{"formula": "In3Te2S", "sg": "I4/mmm, #139", "xc": "DFT-PBEsol", "volume [Å³/atom]": 27}
{"formula": "ZnO (zinc monoxide)", "sg": "F-43m, #216", "xc": "WC", "volume [Å³/atom]": 12, "measured": "ZnO (P63mc): volume 11.90 Å³/atom (298 K, diffraction)"}
{"formula": "Cd4SeTe3", "sg": "I-42m, #121", "case": "cell parameters taken from Hg4SeTe3", "xc": "DFT-r2SCAN", "calculated band gap [eV]": 1.0}
{"formula": "CsCl-type ruthenium monosilicide", "xc": "DFT-PBEsol", "remark": "without LO-TO splitting", "highest zone-center phonon [cm-1]": 241}
{"formula": "NiSi", "sg": "Fm-3m", "xc": "DFT-PBE", "density of states within about 0.2 eV of the Fermi level [states/eV per atom]": 0.572, "mean Fermi velocity [10⁵ m/s]": 8.083}
{"formula": "HfGeO4 (hafnium germanate)", "sg": "P-421m, #113", "xc": "SevenNet-0 (machine-learned potential)", "remark": "without LO-TO splitting", "highest zone-center phonon [cm-1]": 789}
{"formula": "NaHgAs", "sg": "P4/nmm, #129", "xc": "DFT-PBEsol", "volume [Å³/atom]": 24}
{"formula": "MgZnSi2O6", "sg": "C2/c, #15", "case": "strained +1.5% in shear between [100] and [010]", "xc": "DFT-r2SCAN", "electron effective mass [m_e]": 0.47}
{"formula": "WPd", "sg": "P4/mmm", "xc": "PW91", "density of states within about 0.4 eV of the Fermi level [states/eV per atom]": 0.826}
{"formula": "CaCdMo2O8", "sg": "I-4, #82", "case": "+1% isotropic strain within the (100) plane", "xc": "DFT-PBEsol", "lattice constant c [Å]": 11.29, "density [g/cm³]": 5.194, "mean distance to the nearest neighbour [Å]": 1.879, "shortest distance from Cd to its first shell of neighbours [Å]": 2.404, "longest distance from Cd to its first shell of neighbours [Å]": 2.430, "strain normal to the (100) plane [%]": -0.949}
{"formula": "Hf2Au3Ga3", "sg": "Amm2", "xc": "RPBE", "volume [Å³/atom]": 18}
{"formula": "Al5B2P7", "sg": "R3m, #160", "xc": "DFT-HSE06", "calculated band gap [eV]": 1.8}
{"formula": "YSc2Al2N5", "sg": "R3m, #160", "xc": "DFT-PBE", "lowest optical phonon at the zone centre (negative if imaginary) [cm⁻¹]": 99.26}
{"formula": "Hf4N3", "sg": "I4/mmm, #139", "xc": "DFT-PBEsol", "volume [Å³/atom]": 13}
{"formula": "GaSb (gallium(III) antimonide)", "xc": "DFT-PBE", "Vickers hardness (empirical estimate) [GPa]": 4.298, "longitudinal speed of sound in a polycrystal [km/s]": 3.974, "transverse speed of sound in a polycrystal [km/s]": 2.317, "elastic Debye temperature [K]": 246.3, "measured": "microindentation hardness 4.48 GPa, longitudinal speed of sound 4.26 km/s (298 K), transverse speed of sound 2.52 km/s, Debye temperature 266 K (zincblende, 300 K)"}
{"formula": "Ru2CoNiSi8", "sg": "Cm, #8", "case": "uniaxially strained by -1% along [001]", "xc": "DFT-PBEsol", "volume [Å³/atom]": 13}
{"formula": "K2AuAlI6", "sg": "P4/mmm", "xc": "PET-OMAD-S (machine-learned potential)", "volume [Å³/atom]": 37}
{"formula": "ZnAl2S4 (zinc aluminum sulfide)", "case": "2D sheet", "xc": "revPBE", "calculated smallest direct gap [eV]": 1.922}
{"formula": "PbB2GeO6", "sg": "R-3, #148", "xc": "DFT-PBEsol", "remark": "doubtful", "hole mass (harmonic mean over directions) [m_e]": 1.685}
{"formula": "Au2Cu2BiSb", "sg": "I4mm, #107", "xc": "DFT-PBEsol", "remark": "doubtful", "lattice constant c [Å]": 12.99}
{"formula": "Li5ZrNAs2", "sg": "P4/mmm, #123", "xc": "DFT (LDA)", "density of states within about 0.2 eV of the Fermi level [states/eV per atom]": 0.097}
{"formula": "Ba2ZrRuO6", "sg": "Fm-3m, #225", "xc": "SevenNet-0 (machine-learned potential)", "bulk modulus [GPa]": 157}
{"formula": "Ge5C", "sg": "I-4m2, #119", "xc": "GFN1-xTB (tight binding)", "volume [Å³/atom]": 20}
{"formula": "TaNbC2", "sg": "P-6, #174", "case": "+3% isotropic strain within the (0001) plane", "xc": "SevenNet-0 (machine-learned potential)", "energy relative to the unstrained cell [meV/atom]": 28.44, "mean in-plane stress, positive in tension [GPa]": 12.08}